DFT results

Si2CSn (Fmm2) (+3% biaxial strain in the (010) plane) was studied in DFT-HSE06, where its theoretical minimum direct energy gap equals 0.258 eV, its elastic strain energy equals 23.84 meV/atom and its half-trace of the in-plane stress tensor (compression negative) equals 6.513 GPa.
Sc2SbBi (#194) (pressurized to 1 GPa) was studied in DFT-r2SCAN, where its volume change equals -1.451 %.
Within HISS, Ir3RuSr8 (#221) (uniaxially strained by -1% along [111]) is found to have a theoretical bandgap energy of 0.00 eV.
Within vdW-DF, ScCsS2 (#166) is found to have a V/N of 27.0 A^3/atom.
Ir4N (#221) was studied in optB86b-vdW, where its V/N equals 13.4 A^3/atom.
GaAgSiSe4 (#82) was studied in DFT-r2SCAN, where its static dielectric constant equals 9.5.
Within DFT-PBEsol, NiVBaP2 (#119) is found to have a bulk modulus B_0 of 82 GPa.
magnesium tetraphosphide (#14) was studied in DFT-r2SCAN, where its V/N equals 19.7 A^3/atom. When it is measured, the volume is 19.46 Å³/atom (diffraction).
ZrPdGe (P-6m2) was studied in DFT-PBEsol, where its heat of formation equals -0.88 eV per atom.
Within DFT-r2SCAN, Li4HF3 (#221) (remark: without LO-TO splitting) is found to have a highest optical phonon frequency at Γ of 982 cm-1.
AlCuAg2 (#99) was studied in MS-B86bl, where its heat of formation equals -0.11 eV per atom.
Within DFT-r2SCAN, NiFe (Cmmm) is found to have a net magnetic moment μ of 1.80 μ_B/atom. Experimentally, Fe0.5Ni0.5 (alloy, Fm-3m) has a saturation moment per atom of 1.56 μB (single crystal, 300 K, disordered, volume magnetization).
K6OPo2 (#164) was studied in DFT-PBEsol, where its m_h* (harmonic average over directions) equals 0.720 m_0, its G_VRH equals 10.13 GPa, its VRH Young's modulus equals 25.17 GPa, its second-order elastic constant C11 equals 31.44 GPa and its second-order elastic constant C12 equals 8.35 GPa.
PtWNb6 (#139) was studied in MACE-MPA-0 (machine-learned potential) (remark: without LO-TO splitting), where its highest optical phonon frequency at Γ equals 230 cm-1.
CuMgAs (#194) was studied in vdW-DF3-opt1, where its heat of formation equals -0.29 eV per atom.
PbBaTe2 (#160) was studied in DFT-HSE06, where its electron band mass equals 0.23 m_0.